Simulation summary

LAK predicts that CoPdNi2Si4 (space group Pm) (+3% biaxial strain in the (001) plane, other dimensions held) has a near-Fermi-level density of states (DOS, window half-width ≈ 0.2 eV) of 0.260 states/eV per atom.
rVV10 gives monoclinic GaNBr (space group No. 12) an average volume per atom of 30.2 A^3/atom.
Experiment gives H2NiO2 (P-3m1) an ordered moment of 2 μB (beta, brucite type, powder, for Ni, neutron diffraction). r2SCAN+rVV10 gives trigonal H$_{2}$NiO$_{2}$ (space group No. 164) a largest on-site spin moment of 1.686 μ_B.
DFT-PBEsol predicts that orthorhombic VMoPt$_{4}$ (space group No. 47) has a heat of formation of -0.49 eV/atom.